Calculated properties

A neutral O monovacancy in cadmium tin oxide (Cd$_{6}$SnO$_{8}$) (Fm$\bar{3}$m) was studied in DFT-r2SCAN, where its energy of a vacancy of the most electronegative element equals 2.61 eV and its change of the net moment by a vacancy equals 0.00 μB.
In the lab, Sb2S3 (Pnma) shows a bulk modulus of 27.2 GPa (300 K, synchrotron powder XRD). Within r²SCAN+rVV10, orthorhombic Sb$_{2}$S$_{3}$ is found to have a bulk modulus of 29 GPa.
titanium tin oxide (Ti$_{15}$SnO$_{32}$) (P$\bar{4}$m2) was studied in r²SCANh, where its calculated band gap equals 3.48 eV.
Within r²SCAN+rVV10, AgBi$_{2}$S$_{3}$Cl (P2$_{1}$/m) is found to have a bulk modulus of 57 GPa.